When NiSi2 (Fm-3m) at ambient pressure is measured, the plasma energy is 4.6 eV (Drude fit to optical constants). At the PBE level, nickel disilicide (Fm-3m) (external pressure of 4 GPa) shows a near-Fermi-level density of states (DOS, window half-width ≈ 0.2 eV) of 0.297 states/eV per atom, an average Fermi velocity of 6.660 10⁵ m/s, an intraband plasma frequency ωp (isotropic average) of 5.590 eV and a direction-averaged ρλ of 12.69 10⁻¹⁶ Ω m².

At the PBE level, MoTa (R-3m) (external pressure of 6 GPa) shows a near-Fermi-level density of states (DOS, window half-width ≈ 0.2 eV) of 0.885 states/eV per atom and an average Fermi velocity of 5.994 10⁵ m/s.

According to PBE, ordered Hf0.5Ti0.5Si (P2_1/m) (-1% strain applied along the [010] axis) has a near-Fermi-level density of states (DOS, window half-width ≈ 0.2 eV) of 0.286 states/eV per atom, a strain energy Es of 1.039 meV per atom and a uniaxial tensile stress (negative in compression) of -1.887 GPa.

According to PBE, rhodium silicide (P2_1/c) (-1.5% isotropic strain within the (100) plane) (remark: doubtful) has a near-Fermi-level density of states (DOS, window half-width ≈ 0.2 eV) of 0.075 states/eV per atom and a strain energy Es of 7.391 meV per atom.

According to PBEsol, Ge4NbTi (F222) (external pressure of 5 GPa) has a near-Fermi-level density of states (DOS, window half-width ≈ 0.2 eV) of 0.308 states/eV per atom.

At the r2SCAN level, Al2WMo (C2/m) (+2% biaxial strain in the (001) plane) shows a near-Fermi-level density of states (DOS, window half-width ≈ 0.2 eV) of 0.473 states/eV per atom, an average Fermi velocity of 6.551 10⁵ m/s, a strain energy Es of 13.93 meV per atom and an average in-plane stress (tensile positive) of 7.224 GPa.

At the BLYP level, COW2 (P-6m2) shows a near-Fermi-level density of states (DOS, window half-width ≈ 0.2 eV) of 0.510 states/eV per atom and an average Fermi velocity of 5.344 10⁵ m/s.

According to revPBE, AgCdIrSn (P2_1) (+0.8% isotropic strain within the (100) plane) has a near-Fermi-level density of states (DOS, window half-width ≈ 0.2 eV) of 0.239 states/eV per atom.

According to LDA, MoSe4Sn (P2/m) has a near-Fermi-level density of states (DOS, window half-width ≈ 0.2 eV) of 0.553 states/eV per atom.

At the LDA level, CGaSiV (P3m1) shows a near-Fermi-level density of states (DOS, window half-width ≈ 0.2 eV) of 0.654 states/eV per atom, an average Fermi velocity of 2.616 10⁵ m/s, a degree of spin polarisation around EF of 32.72 % and a maximum site-projected spin moment of 0.487 Bohr magnetons.

According to optB88-vdW, GeSi3VW (Cm) has a near-Fermi-level density of states (DOS, window half-width ≈ 0.2 eV) of 0.352 states/eV per atom.

According to RPBE, MnP-type nickel germanide (shear strain of +6.75% between the [010] and [001] directions) has a near-Fermi-level density of states (DOS, window half-width ≈ 0.2 eV) of 0.316 states/eV per atom.

According to PBEsol, Al3NiPtRu (P4mm) has a near-Fermi-level density of states (DOS, window half-width ≈ 0.2 eV) of 0.295 states/eV per atom.

At the PBEsol level, Ti2WMoSi4 (Pmm2) (+1.5% biaxial strain in the (001) plane) shows a near-Fermi-level density of states (DOS, window half-width ≈ 0.2 eV) of 0.421 states/eV per atom, a strain energy Es of 6.316 meV per atom and an average in-plane stress (tensile positive) of 4.829 GPa.

According to PBEsol, TaW4 (R-3m) has a near-Fermi-level density of states (DOS, window half-width ≈ 0.2 eV) of 0.383 states/eV per atom.

At the PBE level, hcp gold (P6_3/mmc) (shear strain of +3.6% between the [1-100] and [0001] directions) shows a near-Fermi-level density of states (DOS, window half-width ≈ 0.2 eV) of 0.310 states/eV per atom, an average Fermi velocity of 12.71 10⁵ m/s, a strain energy Es of 1.865 meV per atom and a tangential stress of 0.844 GPa.

At the PBEsol level, MnCo2 (Fd-3m) shows a near-Fermi-level density of states (DOS, window half-width ≈ 0.2 eV) of 1.103 states/eV per atom, a degree of spin polarisation around EF of -55.39 %, a polycrystalline shear modulus in the Voigt-Reuss-Hill approximation of 71.11 GPa, a VRH Young's modulus of 189.0 GPa, a single-crystal elastic constant C11 of 244.7 GPa and a single-crystal elastic constant C12 of 154.0 GPa.

According to r2SCAN, Nb3Sb (Pm-3n) (+2% isotropic strain within the (111) plane) has a near-Fermi-level density of states (DOS, window half-width ≈ 0.2 eV) of 0.540 states/eV per atom, a strain energy Es of 12.11 meV per atom and an average in-plane stress (tensile positive) of 5.113 GPa.

According to WC, CoCu2Ti (Pmmm) (+1.5% strain along [100], no Poisson relaxation) has a near-Fermi-level density of states (DOS, window half-width ≈ 0.2 eV) of 0.658 states/eV per atom, an average Fermi velocity of 3.023 10⁵ m/s, a degree of spin polarisation around EF of -20.81 % and a maximum site-projected spin moment of 0.586 Bohr magnetons.

At the MS2 level, CoCuSn2 (P-3m1) shows a near-Fermi-level density of states (DOS, window half-width ≈ 0.2 eV) of 0.582 states/eV per atom and an average Fermi velocity of 5.966 10⁵ m/s.

According to PW91, CNRuW (P-6m2) has a near-Fermi-level density of states (DOS, window half-width ≈ 0.2 eV) of 0.659 states/eV per atom.

According to PBE+D3(BJ), WMoO2S2 (P-6m2) (at 2 GPa) has a near-Fermi-level density of states (DOS, window half-width ≈ 0.2 eV) of 0.113 states/eV per atom.

According to r2SCAN+SOC, tantalum carbide (F-43m) has a near-Fermi-level density of states (DOS, window half-width ≈ 0.2 eV) of 0.325 states/eV per atom and an average Fermi velocity of 7.451 10⁵ m/s.

At the WC level, Ge2PbSnTe5 (P3m1) (external pressure of 2 GPa) (remark: doubtful) shows a near-Fermi-level density of states (DOS, window half-width ≈ 0.2 eV) of 0.484 states/eV per atom.

At the LDA level, ordered Sn1.5Si1.5C (P3m1) (same cell size and shape as Ge3Si3C2) shows a near-Fermi-level density of states (DOS, window half-width ≈ 0.2 eV) of 0.297 states/eV per atom.

At the PBEsol level, LiWO2 (R-3m) shows a near-Fermi-level density of states (DOS, window half-width ≈ 0.2 eV) of 0.210 states/eV per atom and an average Fermi velocity of 7.269 10⁵ m/s.

According to PBEsol, gallium (Cmce) has a near-Fermi-level density of states (DOS, window half-width ≈ 0.2 eV) of 0.215 states/eV per atom.

Experimentally, unstrained FeCO3 (calcite type, R-3c) has an ordered moment of 5 μB (for Fe, neutron diffraction). At the PBEsol level, calcite-type iron carbonate (+1.6% biaxial strain parallel to (0001), zero out-of-plane strain) shows a near-Fermi-level density of states (DOS, window half-width ≈ 0.2 eV) of 0.939 states/eV per atom, a degree of spin polarisation around EF of -100 %, a maximum site-projected spin moment of 3.418 Bohr magnetons, a strain energy Es of 4.771 meV per atom and an average in-plane stress (tensile positive) of 5.172 GPa.

According to revPBE, cobalt monogermanide (Pm-3m) has a near-Fermi-level density of states (DOS, window half-width ≈ 0.2 eV) of 0.563 states/eV per atom, a degree of spin polarisation around EF of -27.34 % and a maximum site-projected spin moment of 0.810 Bohr magnetons.

At the r2SCAN level, CuIr (R-3m) (initial structure: C2/m) (remark: doubtful) shows a near-Fermi-level density of states (DOS, window half-width ≈ 0.2 eV) of 1.053 states/eV per atom.

At the WC level, CoCuLa2Sb4 (P-4m2) (-0.75% isotropic strain within the (001) plane) shows a near-Fermi-level density of states (DOS, window half-width ≈ 0.2 eV) of 0.682 states/eV per atom and a degree of spin polarisation around EF of -33.83 %.

At the PW91 level, Cu7In3 (C2) (-2% strain applied along the [010] axis) shows a near-Fermi-level density of states (DOS, window half-width ≈ 0.2 eV) of 0.268 states/eV per atom.